Computed values

1. Ba$_{3}$Co$_{4}$Ge$_{16}$ [I4/mmm, No. 139]: DFT (PBE) magnetic moment per atom 0.00 μB/atom
2. Ga2AlN3 [P3m1], at 8 GPa: HSE06@PBE theoretical E$_{g}$ (direct) 3.991 eV; vs measured: Ga2AlN3 (alloy, P63mc): band gap 4.09 eV (film, photoluminescence peak)
3. TiNiSi$_{2}$ [P4/mmm, No. 123], (001) plane strained biaxially by +2%, remaining dimensions unchanged: DFT (PBEsol) average nearest-neighbor distance 2.603 Å, smallest first-neighbour distance of silicon 2.603 Å, first-shell Si bond distance (max.) 2.724 Å
4. In4SeS3 [Pm]: PBEsol+D3(BJ) theoretical E$_{g}$ (direct) 1.330 eV
5. SeBr [Aea2]: rev-vdW-DF2 (remark: doubtful) average volume per atom 28.6 Å^3/atom; vs measured: volume 31.48 Å³/atom (diffraction)
6. MoCo$_{2}$ [Fd$\bar{3}$m, No. 227], -1.2% biaxial strain parallel to (001): DFT (PBEsol) average volume per atom 11.5 Å^3/atom
7. Sr$_{2}$TiIrO$_{6}$ [P4/mmm, No. 123]: DFT-LDA c$_{33}$ 390.6 GPa, c$_{44}$ 88.21 GPa, Voigt-Reuss-Hill Poisson ratio ν$_{VRH}$ 0.291, longitudinal acoustic velocity (polycrystalline average) 6.960 km s⁻¹, shear sound speed (polycrystalline) 3.781 km s⁻¹, elastic-constant Debye temperature T$_{D}$ 553.9 K
8. Th$_{2}$Zn$_{17}$ [R$\bar{3}$m, No. 166]: r2SCAN meta-GGA (remark: doubtful: it includes the strain energy of another functional's geometry) formation energy per atom -0.25 eV/atom
9. γ-TiFeH$_{2}$ [Cmmm, No. 65], -2.4% biaxial strain parallel to (001): CHGNet 0.3.0 (machine-learned potential) ΔE vs. the undeformed cell 6.177 meV atom⁻¹, mean in-plane normal stress in the tension-positive convention -5.160 GPa
10. In$_{5}$GaN$_{6}$ [P3m1, No. 156], -2% uniaxial deformation along [11$\bar{2}$0]: PET-OMat-S (machine-learned potential) ΔE vs. the undeformed cell 3.084 meV atom⁻¹, σ (uniaxial, tension positive) -3.256 GPa
11. ordered Sn$_{0.5}$Si$_{0.5}$O$_{2}$ [P2$_{1}$/c, No. 14]: DFT-LDA theoretical E$_{g}$ (direct) 2.065 eV
12. InAuS3 [Cc], +0.75% biaxial strain in the (001) plane: DFT (PBEsol) ΔE vs. the undeformed cell 0.150 meV atom⁻¹, mean in-plane normal stress in the tension-positive convention 0.346 GPa
13. Sc$_{4}$GeAlC$_{2}$ [P$\bar{6}$m2, No. 187], -1.5% uniaxial deformation along [0001]: r2SCAN meta-GGA electronic density of states near the Fermi level (within about 0.2 eV) 0.324 states/eV per atom
14. Bi2AuCuS4 [Pm], +1.5% biaxial strain in the (001) plane: DFT (PBEsol) (remark: doubtful: the gap is so narrow that the bands may be crossed or inverted) theoretical E$_{g}$ (direct) 0.118 eV
15. CsCl-type iron monoaluminide: DFT-LDA electronic density of states near the Fermi level (within about 0.2 eV) 1.064 states/eV per atom, average v$_{F}$ 3.220 10⁵ m/s, spin polarization near E$_{F}$ -74.96 %, maximum site-projected spin moment 0.805 μ_B; vs measured: ordered moment 0 μB (for Fe)
16. antiperovskite Cr$_{3}$GaN, -2.4% biaxial strain parallel to (001): DFT (PBEsol) electronic density of states near the Fermi level (within about 0.2 eV) 0.934 states/eV per atom, ΔE vs. the undeformed cell 25.57 meV atom⁻¹, mean in-plane normal stress in the tension-positive convention -16.15 GPa
17. wurtzite magnesium selenide: SevenNet-0 (machine-learned potential) arithmetic mean of the Voigt and Reuss shear moduli 19.66 GPa, Hill-averaged Young's modulus 51.79 GPa, c$_{11}$ 76.52 GPa, c$_{12}$ 37.26 GPa, c$_{13}$ 30.66 GPa, c$_{33}$ 75.32 GPa
18. TiTaSi$_{2}$ [P$\bar{6}$m2, No. 187]: DFT (PBE) (remark: doubtful: it includes the strain energy of another functional's geometry) formation energy per atom -0.37 eV/atom
19. zirconium disulfide, 2D sheet: HSE06@PBE CBM depth below vacuum 5.47 eV
20. GdGaAl$_{2}$O$_{6}$ [R3, No. 146]: MACE-MPA-0+D3(BJ) (machine-learned potential) minimum optical phonon frequency ω$_{min}$ at the Γ point (imaginary modes negative) 116.8 cm⁻¹
21. MnRhB$_{2}$P$_{2}$ [Pm, No. 6]: DFT (PBE) electronic density of states near the Fermi level (within about 0.2 eV) 0.271 states/eV per atom, spin polarization near E$_{F}$ 27.38 %, maximum site-projected spin moment 1.897 μ_B
22. Cs$_{2}$AuBiI$_{6}$ [P4/mmm, No. 123]: MACE-MPA-0 (machine-learned potential) arithmetic mean of the Voigt and Reuss shear moduli 7.04 GPa, Hill-averaged Young's modulus 18.26 GPa, c$_{11}$ 43.52 GPa, c$_{12}$ 10.63 GPa, c$_{13}$ 8.93 GPa, c$_{33}$ 13.29 GPa
23. Heusler MnPd$_{2}$Al: DFT-LDA magnetic moment per atom 0.98 μB/atom
24. SnGeSi2O8 [Pmmm]: r²SCAN+rVV10 electron effective mass 0.32 m_e